tetragonal HgSb2 (110) surface (I41/amd), 4.1 Å film by HSE06 → calculated E_g^dir 1.144 eV
CdSb2Sn, slab model of the (110) surface, about 14 Å thick, with P for the outermost Sb by HSEsol → calculated E_g^dir 0.946 eV
rhombohedral BaSb2Th (11-20) surface (R-3m), 9.2 Å film by r2SCAN+SOC → calculated E_g^dir 0.751 eV
tetragonal AsBaFMg (100) surface (P4/nmm), 10.9 Å film by N12-SX → calculated E_g^dir 2.001 eV
tetragonal BaBiFMg (100) surface (P4/nmm), 11.6 Å film by HSE06 → calculated E_g^dir 1.167 eV; vs observed: bulk BaBiFMg (LaOAgS-type (1111) tetragonal, P4/nmm): band gap = 0.9 eV (powder, diffuse reflectance)
tetragonal lanthanum orthovanadate (P4/nbm) by HSE06 → calculated E_g^dir 4.174 eV
ZrGeO4 (I41/amd), (110) surface, 7.1 Å film by HSE06 → calculated E_g^dir 5.260 eV
orthorhombic ordered AlP0.6Sb0.4 (100) surface (Imm2), 4.1 Å film by HISS → calculated E_g^dir 2.909 eV
triclinic zinc metatitanate (110) surface (P-1), 11.7 Å film by HSE06 → calculated E_g^dir 4.661 eV; vs observed: bulk ZnTiO3 (R-3): band gap = 3.06 eV
rhombohedral FLuS (11-20) surface (R-3m), 7.8 Å film by r2SCAN → calculated E_g^dir 3.162 eV
trigonal CaO3Sr2 (P-3m1) by r2SCAN → calculated E_g^dir 4.024 eV
In4GaAs5 (I-4m2), (100) surface, 8.5 Å film by HISS → calculated E_g^dir 1.704 eV; vs observed: In0.8Ga0.2As (alloy, zinc blende, F-43m): band gap = 0.56 eV (film, 77 K, photoluminescence)